According to PBE, TbSF (space group Pnma) has a density of 6.75 g/cm³ and an energy above competing phases of 9 meV/atom. In the lab, TbSF (tetragonal PbFCl type, P4/nmm) shows a density of 7.04 g/cm³ (X-ray density). According to r2SCAN+D3, GaCd₄SbTe₄ (space group R3m) has a volume of 33.3 Å³/atom. At the r²SCAN level, Gd4O5F2 (space group R-3m) shows a volume of 14.0 Å³/atom. According to r2SCAN+rVV10, NaKSeF₆ (space group P312) has a net magnetic moment of 0.00 μB/atom. At the r²SCAN level, MoNaS₂ (space group C2/c) shows a formation energy of -1.01 eV/atom. At the r2SCAN+rVV10 level, CsPO₃ (space group Pca2₁) shows a density of 3.67 g/cm³, an energy above competing phases of 21 meV/atom and a cohesive energy of 5.05 eV/atom. According to r²SCAN, UAgF₆ (space group P4₂/m) has a volume of 14.6 Å³/atom. According to PBE, Ru₃TmB₂ (space group P6/mmm) (remark: 4f moments left out) has a net magnetic moment of 0.00 μB/atom. According to r²SCAN, Zn₃Fe (space group Pm-3m) has a density of 8.04 g/cm³, an energy above competing phases of 2 meV/atom, a cohesive energy of 2.29 eV/atom and a states at Fermi level of 0.35 per eV per atom. At the r²SCAN level, Sn₂Gd₃Si (space group Cmcm) shows a volume of 26.3 Å³/atom. At the r2SCAN+U level, h-FeYO₃ (space group P6₃cm) shows a density of 5.11 g/cm³ and an energy above competing phases of 25 meV/atom. Experimentally, FeYO3 (perovskite, Pnma) has a density of 5.667 g/cm³ (from unit-cell volume). At the r2SCANh level, Al₂CuAgS₄ (space group I-4) shows a volume of 19.8 Å³/atom. According to r2SCAN+rVV10, Hg₂Bi₂Te₃ (space group P-3m1) has a density of 8.36 g/cm³, an energy above competing phases of 53 meV/atom, a cohesive energy of 2.15 eV/atom and a states at Fermi level of 0.02 per eV per atom. At the r²SCAN level, Ni₅Mg (space group F-43m) shows a volume of 11.9 Å³/atom. At the r²SCAN level, Mo₃RbTe₃ (space group P6₃/m) shows a density of 6.25 g/cm³, an energy above competing phases of -77 meV/atom and a cohesive energy of 4.09 eV/atom. At the r2SCAN+rVV10 level, Bi₂SrBa₂ (space group P-3m1) shows a density of 5.86 g/cm³, an energy above competing phases of 49 meV/atom and a cohesive energy of 3.41 eV/atom. According to r²SCAN, MoCa₃O₆ (space group P2₁/c) has a density of 4.06 g/cm³, an energy above competing phases of 8 meV/atom and a cohesive energy of 5.83 eV/atom. At the r2SCAN+U level, ReCo₂O₆ (space group P4₂nm) shows a formation energy of -1.49 eV/atom. According to PBE, AlNaCs₂F₆ (space group R-3m) has a computed band gap of 6.68 eV. According to r²SCAN, Mn₂CuTl₃S₄ (space group Cm) has a density of 6.07 g/cm³, an energy above competing phases of 61 meV/atom and a cohesive energy of 3.47 eV/atom. At the r²SCAN level, CoS2 (space group Pa-3) shows a volume of 14.1 Å³/atom. As measured, it has a volume of 14.16 Å³/atom (295 K, diffraction). At the r2SCAN+U level, NiAgCl₃ (space group R3c) shows a density of 4.52 g/cm³ and an energy above competing phases of 64 meV/atom. At the r²SCAN level, HfBe₂Ba₂O₆ (space group C2/m) shows a net magnetic moment of 0.00 μB/atom. At the r2SCAN+rVV10 level, HfAl₂S₄ (space group P3m1) shows a formation energy of -1.35 eV/atom.